{"compound": "filled skutterudite LaOs4Sb12", "method": "optB88-vdW", "longitudinal wave velocity vl [km s⁻¹]": 4.26, "vT [km s⁻¹]": 2.38, "ΘD [K]": 268, "experiment": "Debye temperature 270 K (single crystal, calorimetric, relaxation calorimetry)"}
{"compound": "antifluorite rubidium oxide", "method": "LAK", "average volume per atom [Å³ per atom]": 25.8, "experiment": "volume 25.52 Å³/atom (diffraction)"}
{"compound": "monoclinic K3Ta2AsSe11", "space_group": "#9", "system": "using the r2SCAN-rVV10 relaxed structure", "method": "r2SCAN+rVV10 with independent particles and HSE06's gap, where absorption reaches 1 per μm", "remark": "by direct transitions alone, 0.05 eV above the indirect gap", "calculated Eg (optical) [eV]": 2.02}
{"compound": "C15 LuRh2", "method": "PBEsol", "magnetization M [μB per atom]": 0.00}
{"compound": "C14 TaMn2", "method": "vdW-DF-cx", "average volume per atom [Å³ per atom]": 12.8, "experiment": "volume 13.26 Å³/atom (diffraction)"}
{"compound": "C15 CaAl2", "space_group": "Fd-3m", "method": "OFR2", "a [Å]": 7.942, "experiment": "a = 8.035 Å (MgCu2 type)"}
{"compound": "cubic nickel oxide", "space_group": "#225", "method": "PBE+D3", "remark": "D3 may have made this false", "local spin moment on Ni [Bohr magnetons]": 1.36, "experiment": "ordered moment 2 μB (rock salt, for Ni)"}
{"compound": "B2 ScAl", "method": "PBEsol", "average volume per atom [Å³ per atom]": 18.7}
{"compound": "V2GeC", "space_group": "P63/mmc", "method": "PBE0", "a [Å]": 2.985, "lattice parameter c [Å]": 11.860, "experiment": "a = 3.003 Å (powder, X-ray diffraction)"}
{"compound": "orthorhombic PbAlO(BO3)", "space_group": "#62", "method": "r2SCAN0, Reuss's bound, as under hydrostatic pressure", "bulk modulus B0 [GPa]": 86}
{"compound": "montebrasite (LiAl(PO4)(OH))", "method": "r2SCAN+D4", "ε(0)": 6.8}
{"compound": "rhombohedral potassium metaborate", "space_group": "#167", "method": "HSE06", "a [Å]": 12.779, "lattice parameter c [Å]": 7.441, "experiment": "a = 12.76, c = 7.34 Å (diffraction)"}